DFT-PBEsol predicts that a P dopant on a C site (next to 3 Si and 1 Ti) in C2SiTi (space group No. 160) (dopant: P, 12.5%) has a calculated width of the largest electronic gap close to E_F of 0.878 eV and a calculated HOMO-LUMO energy gap ΔE_HL of 0.000 eV. B3LYP gives an Ag dopant on a Co site in CoH2O2 (space group No. 12) (substitution level 1/6) (remark: doubtful: the moment doesn't fit the electron count, so bands are partly filled on this k-mesh) a calculated width of the largest electronic gap close to E_F of 2.442 eV, a calculated HOMO-LUMO energy gap ΔE_HL of 0.000 eV, a cell spin magnetic moment of 3.5 μB and a largest single-site spin moment (m_max) of 2.876 μB. DFT-HSE06 predicts that Al substituting for Ti in TiGeO4 (space group Pnc2) (1 in 4) has a calculated width of the largest electronic gap close to E_F of 3.188 eV, a calculated HOMO-LUMO energy gap ΔE_HL of 0.239 eV, a cell spin magnetic moment of 0.999 μB and a largest single-site spin moment (m_max) of 0.301 μB. DFT-PBEsol predicts that a neutral missing Cu atom in cuprite cuprous oxide (supercell of 24 atoms) has a calculated width of the largest electronic gap close to E_F of 0.619 eV and a calculated HOMO-LUMO energy gap ΔE_HL of 0.000 eV. In experiments on undoped Cu2O (Pn-3m), the band gap is 2.17 eV. HSE06+D3(BJ) predicts that a neutral missing Al atom (next to 1 As and 3 P) in ordered AlP0.5As0.5 (space group No. 160) (supercell of 28 atoms) has a calculated width of the largest electronic gap close to E_F of 1.316 eV, a calculated HOMO-LUMO energy gap ΔE_HL of 0.534 eV, a cell spin magnetic moment of 2.999 μB and a largest single-site spin moment (m_max) of 0.294 μB. PBE+D3 predicts that a neutral missing Se atom (site 1 of 2) in gamma-gallium selenide (space group No. 160) (supercell of 28 atoms) has a calculated width of the largest electronic gap close to E_F of 0.501 eV and a calculated HOMO-LUMO energy gap ΔE_HL of 0.501 eV. Experimentally, undoped GaSe (R3m) has a band gap of 2.0 eV. PBE0@PBE predicts that AlGaIn2N4 (space group No. 82) has a calculated width of the largest electronic gap close to E_F of 2.669 eV and a calculated HOMO-LUMO energy gap ΔE_HL of 2.669 eV. DFT-HSE06 gives Br substituting for Se (site 2 of 3) in Zr2SSe3 (space group P3m1) (1 in 12) a calculated width of the largest electronic gap close to E_F of 0.812 eV and a calculated HOMO-LUMO energy gap ΔE_HL of 0.000 eV. DFT-PBE predicts that an Ag dopant on a Ge site (site 2 of 3) in germanium dioxide (space group No. 5) (substitution level 1/8) has a calculated width of the largest electronic gap close to E_F of 1.503 eV and a calculated HOMO-LUMO energy gap ΔE_HL of 0.000 eV. When undoped GeO2 (rutile, P42/mnm) is measured, the band gap is 4.6 eV. PBE0@PBE predicts that a neutral missing O atom (3-fold site) in Ba2H3NO6 (space group No. 189) (supercell of 24 atoms) has a calculated width of the largest electronic gap close to E_F of 5.329 eV and a calculated HOMO-LUMO energy gap ΔE_HL of 5.329 eV. DFT-r2SCAN predicts that B substituting for C (site 4 of 5) in SiC (space group P3m1) (1 in 20) has a calculated width of the largest electronic gap close to E_F of 1.548 eV and a calculated HOMO-LUMO energy gap ΔE_HL of 0.000 eV. Experiment gives undoped SiC (α (mainly 6H), P63mc) a band gap of 2.86 eV (298 K). DFT-PBEsol predicts that an As dopant on a S site in a sheet of tungsten disulfide (substitution level 1/24) has a calculated width of the largest electronic gap close to E_F of 1.850 eV and a calculated HOMO-LUMO energy gap ΔE_HL of 0.000 eV. B3LYP gives a neutral missing S atom (site 2 of 3) in S3SeSnZr (space group No. 156) (supercell of 24 atoms) a calculated width of the largest electronic gap close to E_F of 1.645 eV and a calculated HOMO-LUMO energy gap ΔE_HL of 1.645 eV. DFT-r2SCAN predicts that HfO8SiZr2 (space group No. 35) has a calculated width of the largest electronic gap close to E_F of 3.047 eV and a calculated HOMO-LUMO energy gap ΔE_HL of 3.047 eV. r2SCAN0 gives a Hf dopant on a Ge site in germanium nitride (space group No. 220) (substitution level 1/12) a calculated width of the largest electronic gap close to E_F of 4.313 eV and a calculated HOMO-LUMO energy gap ΔE_HL of 4.313 eV. DFT-PBE predicts that a neutral S vacancy (site 4 of 6) in WMo2S6 (space group Cm) (27-atom cell) has a calculated width of the largest electronic gap close to E_F of 0.402 eV and a calculated HOMO-LUMO energy gap ΔE_HL of 0.402 eV.